Computed values

[r²SCAN] PdAsSe (space group P2_13), neutral Se monovacancy, μ_Se at the Se-rich limit: formation energy = 1.60 eV
[r²SCAN+rVV10] ZnHfF6 (space group Fm-3m): density-of-states mass of the electrons = 0.59 mₑ, density-of-states mass of the holes = 13.35 mₑ, electrons' least distance to the next band, among the states near their edge = 0.86 eV, electron mass in the lightest direction = 0.59 mₑ, electron mass in the heaviest direction = 0.59 mₑ, distance from the electrons' edge to the other spin's = 0.00 eV
[r²SCAN] Zr2AlC MAX phase (space group P6_3/mmc), Sc at infinite dilution: heat of solution of Sc at saturation = 0.43 eV, change of volume by one atom of Sc = 0.7 Å³
[r²SCAN+rVV10] wurtzite cadmium sulphide (space group P6_3mc): volume = 25.0 Å³/atom [observed: volume 25.12 Å³/atom (diffraction)]
[r²SCAN] LaThCo4 (space group R3m): formation energy = 0.02 eV/atom
[r²SCAN] Y3Mg2Os (space group Cmmm), (110) facet: surface energy = 1.09 J/m2
[RPBE] Mn2FeAl (space group Imm2), (112) facet (remark: on the first side of (112), next to Fe and Mn): barrier to splitting adsorbed N2 in RPBE = 1.02 eV, barrier to splitting gaseous N2 in RPBE = 0.58 eV, transition-state energy for splitting N2 in RPBE = 0.584 eV
[optB86b-vdW] AgTe5 (space group Cmcm): exfoliation energy = 34.1 meV/Å²
[r²SCAN+rVV10] BiGaTe2 (space group R3m): density = 6.79 g/cm³, energy above competing phases = 175 meV/atom, cohesive energy = 2.79 eV/atom
[r²SCAN] YAgSn (space group P-62m), (11-21) facet: surface energy = 1.07 J/m2
[G₀W₀@r²SCAN] Sr3Sc2O6 (space group I4/mmm): calculated band gap by G0W0 = 4.69 eV
[r²SCAN] NaInTe2 (space group I-42d): bulk modulus = 21 GPa
[r²SCAN] Li2Cr2O7 (lithium dichromate) (space group C2/c): bulk modulus = 36 GPa
[the study of adsorption in BEEF-vdW (on RPBE's structures)] Pt3In7 (space group Im-3m), (111) facet, slab: large: spread of the adsorption energy of H over BEEF-vdW's ensemble = 0.10 eV, spread of the adsorption energy of CH3 over BEEF-vdW's ensemble = 0.19 eV, spread of the adsorption energy of H less that of CH3 over BEEF-vdW's ensemble = 0.15 eV
[r²SCAN+rVV10] Y3U2O10 (space group C2/m) (remark: the magnetic order is undecided): largest atomic moment = 0.49 μB, magnetisation = 0.06 T, lead of parallel spins over the best other order = 0.0 meV per magnetic atom
[r²SCAN+U] Cu2NiTeO6 (space group Ibca): calculated least direct gap = 1.88 eV
[r²SCAN] Ba16Cu32O31Se (space group Imm2), (013) facet: surface energy = 0.66 J/m2
[an optimally tuned hybrid (PBE-based, with a spin-orbit correction)] ordered ZnTe0.5S0.5 (space group Cm): calculated excess of the least direct gap over the band gap, by the optimally tuned hybrid = 0.00 eV
[r²SCAN] Co2Ge (dicobalt germanide) (space group Pnma), (100) facet: work function = 4.55 eV
[r²SCAN] ordered Mg0.2Zn0.8O (space group Cmc2_1): calculated least direct gap = 1.68 eV [observed: Mg0.2Zn0.8O (alloy, Fm-3m): smallest direct gap 4.73 eV (film, abstract says band gap)]
[HSE] Cs2UO4 (cesium monouranate) (space group I4/mmm): calculated band gap = 3.65 eV
[r²SCAN] Mn3Sn2Ge (space group P6/mmm), Cl interstitial: binding energy of one added Cl atom = -0.64 eV, volume that one added Cl atom takes up = 19.3 Å³, change of the cell's net moment with one Cl atom added = 2.94 μB
[r²SCAN+rVV10] InSbTe3 (space group R-3m): density = 6.38 g/cm³, energy above competing phases = 19 meV/atom, cohesive energy = 2.85 eV/atom
[an optimally tuned hybrid (PBE-based)] Mg2CdO3 (space group P-3m1): tuned share of exact exchange at short range = 32.7 %, spread of the Wannier function that it's tuned on = 1.00 Å²
[r²SCAN] ReB2-type WB2 (space group P63/mmc), no spin: density = 11.93 g/cm³, cohesive energy = 7.15 eV/atom, states at Fermi level = 0.107 per eV per atom [observed: WB2 (hexagonal): density 12.75 g/cm³]
[HSE] SrCa3O4 (space group Pm-3m): formation energy = -2.90 eV/atom
[r²SCAN+rVV10] ordered MgSn0.5Ge0.5N2 (space group Pc): density = 4.83 g/cm³, energy above competing phases = 6 meV/atom, cohesive energy = 4.45 eV/atom
[r²SCAN+rVV10] Ca2CuO2Br2 (space group I4/mmm): density = 4.38 g/cm³, energy above competing phases = -15 meV/atom, cohesive energy = 4.66 eV/atom
[r²SCAN] CsNa2PS4 (space group I-42m): shear modulus = 10 GPa, Young's modulus = 27 GPa
[HSE] Pr3Si2S8Br (space group C2/c) (remark: 4f levels left out): calculated least direct gap = 3.71 eV, calculated band gap with spin-orbit coupling = 3.64 eV
[r²SCANh] Ag16Zn8SnSi7O32 (space group P1): magnetic moment = 0.00 μB/atom
[r²SCAN] AuInO2 (space group P63/mmc), (11-20) surface: surface energy = 1.03 J/m2